With r²SCAN+rVV10, we obtain for α-AlLiO2 [#166] a magnetic moment of 0.0 μ_B/atom.
With HSE06, we obtain for Sr2SbAs3O12 [#12] a magnetic moment of 0.0 μ_B/atom.
With an optimally tuned hybrid with spin-orbit coupling, we obtain for CuSr2LiAs2 [#59] a theoretical energy gap of 1.3 eV.
Calculations on Y4N2Po3 [#12] (elements: metals) with r2SCAN yield a formation energy E_f of the most favorable swap defect between two different elements of 4.89 eV.
With r2SCAN, we obtain for BeZnS2 [#8] a cell volume per atom of 17 Å3/atom.
Calculations on TiZrSi [#139] with PBEsol yield a D_calc of 5.42 g cm⁻³, an energy above the lowest-energy combination of other phases of 25 meV atom⁻¹ and a DOS at the Fermi level of 0.88 per eV per atom.
With r2SCAN, we obtain for BiK3O3 [#217] an incompressibility of 29 GPa.
Calculations on SnMgLa2O6 [#14] with r²SCAN+U, scaled to measurement yield a Mn²⁺ emission energy (r2SCAN+U) of 1.76 eV.
With r²SCAN+rVV10, we obtain for TiSb2 [#58] a magnetic moment of 0.0 μ_B/atom.
Calculations on HfBa3O5 [#123] with r2SCAN yield an electronic part of the relative permittivity at the r²SCAN level of 4.01.
Calculations on InCu2BSe4 [#82] with r²SCANh yield a magnetic moment of 0.0 μ_B/atom.
Calculations on GeO2 [Cm] with r2SCAN yield an electronic contribution to the dielectric constant of 3.94, a frequency of the softest optical mode at the Brillouin-zone center of 23 1/cm and a max. Gamma-point phonon frequency (incl. LO/TO splitting) of 909 1/cm. When GeO2 (P42/mnm) is measured, the electronic permittivity is 4.4 (along c).
With r²SCAN+rVV10, we obtain for HfNF [#59] a magnetic moment of 0.0 μ_B/atom.
With r2SCAN, we obtain for a (112)-oriented surface of Pt3Sb [#139] a workfunction of 4.9 eV.
With r2SCAN, we obtain for AlZrRu2 [#225] a cell volume per atom of 15 Å3/atom.
Calculations on Zr3Sc4RbN8 [#194] with r2SCAN yield an incompressibility of 179 GPa.
Calculations on the (110) surface of Hf2Pt2SnGe [P-4m2] with r²SCAN+rVV10 yield a surface energy of 2.2 J m⁻².
With r²SCAN+rVV10, we obtain for ThScO3 [#62] an incompressibility of 178 GPa.
With r²SCAN+D4, we obtain for Cd2SbBr2 [P21/c] a heat of formation of -0.6 eV atom⁻¹.
Calculations on the (101) surface of LaPdGa6 [P4/mmm] with r2SCAN yield a workfunction of 3.6 eV.
With PET-MAD, in a cluster expansion on structures that the potential relaxed and DFT didn't, we obtain for Ru2AcGe2 [#139] (pair: Ge Ru) (remark: or higher) an order–disorder temperature TOD from a cluster expansion (CE) of ML-potential energies of 4000 K and a temperature for complete loss of chemical long-range order from an MLIP cluster expansion (CE) of 4000 K.
Calculations on a (210)-oriented surface of IrHfAs [#62] with r2SCAN yield a surface energy of 1.1 J m⁻².
With r2SCAN, we obtain for KAlSi [P4/nmm] a cell volume per atom of 25 Å3/atom.
With HSE06, we obtain for CrVO4-type InPO4 (carriers: electrons) a me* (HSE06, lightest direction) of 0.39 m_0, a HSE06 conduction-band effective mass in the heavy-mass direction of 0.41 m_0, an assured conduction-band density of states effective mass at the HSE06 level of 0.39 m_0, an electron Fermi-surface complexity factor calculated with the HSE06 hybrid functional of 1, an assured Nv*K* for electrons (HSE06) of 1 and a HSE06 minimum same-k energy spacing from the lowest conduction band to the next near the conduction band minimum (up to 5 eV) of 3.65 eV.